Computed values

| Formula | Space group | Case | experimental value | Method | Remark | Result |
|---|---|---|---|---|---|---|
| orthorhombic perovskite ZrPbO3 | Pbam, No. 55 | - | - | a search for surface states (r2SCAN) | may differ on a face or cut of like energy | computed band gap narrowing due to unoccupied surface states 0.28 eV; computed band gap narrowing due to occupied surface states 0.00 eV; computed total in-gap energy width of surface states 0.28 eV |
| Bi3SbTe2 | P-3m1 | - | - | r2SCAN+rVV10 | - | magnetic moment 0.00 μ_B/atom |
| ilmenite-type MgGeO3 | R-3, No. 148 | - | bulk modulus = 180 GPa (single crystal, high-pressure single-crystal X-ray diffraction) | r2SCAN+U | - | compression modulus 188 GPa |
| Sn2Mn3Ge | P6/mmm, No. 191 | Cl interstitial | - | r2SCAN meta-GGA | - | binding energy Eb of one inserted Cl atom -0.64 eV; ΔV on adding one Cl atom 19.3 Å3; change in total magnetic moment of the cell on adding one Cl atom 2.94 Bohr magnetons |
| K2MgF4 | I4/mmm | - | - | TDDFT on the F centre (PBE0, in an embedded cluster) | - | TDDFT ⟨E_abs⟩ of the F center 3.78 eV; lowest F-center absorption energy (TDDFT) 3.625 eV; F-center band splitting (TDDFT) 0.45 eV |
| GaCsP | Immm, No. 71 | - | - | r2SCANh | - | V/N 33.1 Å3/atom |
| Ni6CoFe3 | P21/m, No. 11 | - | - | r2SCAN meta-GGA | - | site magnetic moment (max.) 3.10 Bohr magnetons; saturation magnetization 1.59 T; absolute value of the spin polarization at EF 57 %; energy of the lowest non-ferromagnetic order relative to the ferromagnetic state 63 meV per magnetic atom |
| Ag13Mg14 | Pm-3m, No. 221 | - | - | r2SCAN meta-GGA | - | formation enthalpy -0.20 eV per atom |
| Hf2VAl3 | R-3m | - | - | DFT (PBEsol) | - | compression modulus 131 GPa |
| KLaTiO4 | P4/nmm | (001) surface | - | the study of adsorption in HSE06 (starting from r2SCAN's structures) | - | HSE06 adsorption energy of OH 2.51 eV |
| ZnMg2S3 | Cc, No. 9 | carriers: electrons | - | PBEsol, with the gap widened to HSE06's | - | electronic dielectric constant with a scissor shift to the HSE06 band gap 4.1; static dielectric constant with the band gap corrected to the HSE06 value 7.0 |
| CaC2-type BaO2 | - | - | - | HSE06 hybrid DFT | - | computed minimum direct band gap 3.82 eV |
| AlGeSe | R-3m, No. 166 | - | - | DD-r2SCANH with spin-orbit coupling | - | computed band gap 1.56 eV |
| AlSiP3(011) surface | Pnma, No. 62 | - | - | r2SCAN meta-GGA | - | surface energy per unit area 0.90 J/m^2 |
| Sb5Se | Imm2 | (121) surface | - | r2SCAN+rVV10 | - | surface energy per unit area 0.37 J/m^2 |
| Ti4C3 | Cmmm, No. 65 | - | - | r2SCAN meta-GGA | - | formation enthalpy -0.91 eV per atom |
| SnNi4La2Sb3(112) surface | P-4m2, No. 115 | - | - | RPBE | - | RPBE ΔE_ads(*O) -0.621 eV |
| Hf2Ba3O7(001) surface | I4/mmm, No. 139 | - | - | r2SCAN+rVV10 | - | electron affinity Eea calculated with a semilocal XC functional -0.09 eV; ionization potential (semilocal DFT) 4.06 eV |
| Zr2AlN | P63/mmc | - | - | DFT (PBEsol) | - | shear modulus μ 101 GPa; E 247 GPa |
| VMo7 | P4/mmm | - | - | r2SCAN meta-GGA | - | magnetic moment 0.00 μ_B/atom |
| AcHf2N3 | P-3m1 | - | - | r2SCAN meta-GGA | - | shear modulus μ 142 GPa; E 341 GPa |
| Ni2Sc3(11-20) surface | R-3, No. 148 | spin-unpolarized | - | r2SCAN meta-GGA | - | work function Φ 3.07 eV |
| InLiSi2O6 pyroxene | - | - | - | r2SCAN meta-GGA | - | volumetric mass density 4.03 g/cm³; energy relative to competing phases 0 meV per atom; cohesive energy 5.69 eV per atom |
| edgarbaileyite (Hg6Si2O7) | - | (010) face | - | r2SCAN+rVV10 | - | ionization potential 5.83 eV |
| K3I2Br | P-3m1 | - | - | HSE06 hybrid DFT | - | computed band gap 4.86 eV |
| SnIn2Se(110) surface | I-42d, No. 122 | sites: 1 | - | the study of adsorption in the RPA (on RPBE's orbitals and r2SCAN+rVV10's structures) | - | H adsorption energy (RPA) 0.63 eV |
| Al3Hf2 | Fdd2, No. 43 | - | - | DFT (PBEsol) | - | magnetic moment 0.00 μ_B/atom |
| RhPt4 | I4/m | - | - | r2SCAN meta-GGA | - | volumetric mass density 19.48 g/cm³; energy relative to competing phases 0 meV per atom; cohesive energy 5.65 eV per atom; N(EF) 1.26 per eV per atom |
| 3C-GaP | - | - | hole mass = 0.5 m_e (zincblende, 300 K) | HSE06 with spin-orbit coupling where it matters, averaged at 300 K, over all directions | - | average effective mass of holes with the HSE06 hybrid functional 0.50 m0 |
| UNa2Te2O10 | C2/m, No. 12 | - | - | HSE06 hybrid DFT | - | computed minimum direct band gap 4.07 eV |
| SnCa2O4 | Pbam, No. 55 | - | - | r2SCAN meta-GGA | - | volumetric mass density 4.79 g/cm³; energy relative to competing phases -26 meV per atom; cohesive energy 5.42 eV per atom |
| Ba2CdS3 | Pnma | neutral S vacancy, S-rich | - | r2SCAN+rVV10 | - | formation energy E_f 3.34 eV |